Computed values

Formula, Space group, Theory, Remark, Result, observed
CaMnBi2, No. 129, DFT (r2SCAN), -, maximum local moment m_max 4.26 μ_B; μ_0M 0.00 T; abs(P(E_F)) 0.00 %; energetic preference for ferromagnetism over the lowest-lying alternative ordering -258 meV per magnetic atom, "ordered moment = 3.73 μB (for Mn, 10 K, neutron powder diffraction)"
Cu3GaO6, Pc, DFT (r2SCAN), -, maximum local moment m_max 0.88 μ_B; μ_0M 0.00 T; energetic preference for ferromagnetism over the lowest-lying alternative ordering -108.1 meV per magnetic atom, -
BiIr2O7, P4122, r2SCAN+rVV10, the magnetic order is undecided, maximum local moment m_max 0.34 μ_B; μ_0M 0.05 T; abs(P(E_F)) 1 %; energetic preference for ferromagnetism over the lowest-lying alternative ordering -2 meV per magnetic atom, -
BaMnO2, No. 122, r2SCAN+U, -, maximum local moment m_max 3.98 μ_B; μ_0M 0.00 T; energetic preference for ferromagnetism over the lowest-lying alternative ordering -60.2 meV per magnetic atom, -